Q: What does PET-OMAD-S+D3(BJ) (machine-learned potential) give for SiO2 [Fddd]?
A: The volume is 13.7 Å³ per atom.
When SiO2 (P3221) is measured, the volume is 12.56 Å³/atom (298 K, diffraction).

Task: estimate the MACE-MPA-0 (machine-learned potential) result for HfZr2CrN4 [P4mm, No. 99] (remark: not the ground state).
Answer: bulk modulus K 252 GPa

Task: estimate the revPBE result for Pt2In3Ga [P-4m2] (at 3 GPa).
Answer: volume 21.6 Å³ per atom

Task: estimate the DFT-PBE result for ZrTiSi4 [F222, No. 22] (uniaxially strained by +1.6% along [010]).
Answer: N(E) within ~0.2 eV of E_F 0.361 states/eV per atom, strain-induced change in total energy 2.907 meV/atom and uniaxial tensile stress (negative in compression) 4.005 GPa

Task: estimate the DFT-PBEsol result for Ni3Co3Al2 [P-6m2].
Answer: N(E) within ~0.2 eV of E_F 1.217 states/eV per atom, spin polarisation near the Fermi level -75.33 % and largest single-site spin moment (m_max) 1.247 μB

Task: estimate the PET-OMat-S (machine-learned potential) result for ScMoMnCo [P4mm].
Answer: isotropic shear modulus μ (Hill approximation) 65.90 GPa, E_Hill 170.6 GPa, C11 281.2 GPa, C12 81.80 GPa, C13 85.81 GPa and C33 193.6 GPa

Q: What does PET-OMat-S+D3(BJ) (machine-learned potential) give for TiSn2S3Se3 [P3m1] (+1.6% biaxial strain in the (0001) plane)?
A: The strain-induced change in total energy is 5.123 meV/atom and the avg. in-plane stress (+ = tension) is 2.226 GPa.

Task: estimate the rev-vdW-DF2 result for Cd2AsPTe6 [Cm, No. 8] (remark: doubtful: so small a gap may close between the k-points).
Answer: calculated E_g 0.08 eV